Computed values

| formula | symmetry | system | theory | remark | result | experiment |
|---|---|---|---|---|---|---|
| ordered Cd$_{0.6}$Hg$_{0.4}$Se | Imm2, no. 44 | - | r2SCAN | - | bulk modulus B 51 GPa | - |
| tin diselenide (SnSe$_2$) | R-3m, no. 166 | - | r2SCAN+D3(BJ) | - | elastic constant C$_{44}$ 7.12 GPa; Poisson's ratio (Voigt–Reuss–Hill average) 0.251 | - |
| AgH$_2$OCl | Pmma, no. 51 | +2% biaxial (001) strain at constant perpendicular cell length | LDA | doubtful | reciprocal of the direction-averaged inverse hole effective mass 1.004 m_e | - |
| Au2ZnSiSe2Te2 | C2 | - | r2SCAN | - | bulk modulus B 39 GPa | - |
| K2CeAg2S4 | C2/m | -4.5% uniaxial strain along [001], other dimensions held | r2SCAN | - | mean nearest-neighbour distance 2.678 Å; minimum first-shell coordination distance d$_{min}$ of Ce 2.758 Å; maximum first-shell bond length around cerium 2.767 Å | - |
| Nb$_{11}$W | Immm, no. 71 | - | r2SCAN-L | - | D(E) averaged from about 0.4 eV below to about 0.4 eV above E$_F$ 1.343 states/eV per atom | - |
| LaRuOsSi$_2$ | I-4m2, no. 119 | - | r2SCAN | - | D(E) averaged from about 0.2 eV below to about 0.2 eV above E$_F$ 0.405 states/eV per atom; Voigt–Reuss–Hill shear modulus 83.81 GPa; Hill-averaged Young's modulus 207.6 GPa; elastic constant C$_{11}$ 273.4 GPa; elastic constant C$_{12}$ 120.5 GPa; elastic constant C$_{13}$ 72.43 GPa | - |
| BeCd6Se5Te2 | R3m | - | PET-MAD-S 1.6 (machine-learned potential) | without LO-TO splitting | highest optical phonon frequency at Γ 506 cm⁻¹ | - |
| H$_4$GeNCl$_3$ | R3, no. 146 | - | Hartree-Fock | - | optical transition energy (median) 15.61 eV | - |
| Ni$_5$Cu$_7$ | P3m1, no. 156 | biaxial ε$_∥$ = -1.2%, (0001) plane | MEAM (force field) | - | E$_{strain}$ 3.715 meV/atom; average in-plane normal stress (+ tensile, − compressive) -4.501 GPa | - |
| CuAl$_2$S$_3$I | Cm, no. 8 | +1.5% axial strain in the [100] direction | HSE06 | - | calculated E$_g$^dir 2.832 eV; E$_{strain}$ 1.218 meV/atom; uniaxial normal stress (compression negative) 1.143 GPa | - |
| MgZrPd | P-62m, no. 189 | - | r2SCAN | - | D(E) averaged from about 0.2 eV below to about 0.2 eV above E$_F$ 0.800 states/eV per atom; Voigt–Reuss–Hill shear modulus 26.37 GPa; Hill-averaged Young's modulus 73.18 GPa; elastic constant C$_{11}$ 140.6 GPa; elastic constant C$_{12}$ 90.38 GPa; elastic constant C$_{13}$ 100.7 GPa | - |
| Fe2Mn3Pt | P-3m1 | -1.2% biaxial strain in the (0001) plane | LDA | - | magnetic moment 1.79 μB per atom | - |
| Co$_4$Pt$_4$Ni | I4/mmm, no. 139 | - | PBEsol | - | heat of formation -0.05 eV per atom | - |
| Ti$_4$N$_5$ | I4/m, no. 87 | +3.6% shear, axes [110] and [001] | optB88-vdW | - | D(E) averaged from about 0.2 eV below to about 0.2 eV above E$_F$ 0.241 states/eV per atom | - |
| Cu$_3$InO$_6$ | Cmmm, no. 65 | - | HSE06 | - | magnetic moment 0.40 μB per atom | - |
| GaAlS$_3$ | Cmc2$_1$, no. 36 | - | PBE0 | - | calculated energy gap 4.30 eV | - |
| Cd$_4$Mg$_3$S$_2$Se$_5$ | R3m, no. 160 | biaxial ε$_∥$ = +1.2%, (11-20) plane | r2SCAN | - | E$_{strain}$ 2.246 meV/atom; average in-plane normal stress (+ tensile, − compressive) 1.444 GPa | - |
| NaBaCdBi | F-43m, no. 216 | - | MACE-MPA-0 (machine-learned potential) | without LO-TO splitting | highest optical phonon frequency at Γ 114 cm⁻¹ | - |
| Kr | Fm-3m | - | rVV10 | - | Voigt–Reuss–Hill shear modulus 2.80 GPa; Hill-averaged Young's modulus 7.18 GPa; elastic constant C$_{11}$ 7.59 GPa; elastic constant C$_{12}$ 4.54 GPa; elastic constant C$_{44}$ 4.18 GPa | - |
| Rh2O3(II)-type ferric oxide | - | - | r2SCAN | - | atomic volume 10.0 Å3/atom | Fe2O3 (R-3c): volume = 10.09 Å³/atom (diffraction) |
| bismuth telluride (Bi$_2$Te$_3$) | P2$_1$/m, no. 11 | - | r2SCAN | doubtful | reciprocal of the direction-averaged inverse hole effective mass 0.568 m_e | Bi2Te3 (R-3m): hole mass = 0.21 m_e (300 K) |
| Zr$_3$MoC$_4$ | I4/mmm, no. 139 | - | MS1 | - | atomic volume 12.2 Å3/atom | - |
| FeRhPt$_4$ | Amm2, no. 38 | at the lattice parameters of FeRhNi$_4$ | r2SCAN | - | D(E) averaged from about 0.2 eV below to about 0.2 eV above E$_F$ 0.887 states/eV per atom; spin polarisation near the Fermi level 25.09 %; largest local spin magnetic moment μ$_{spin}$ 3.015 Bohr magnetons | - |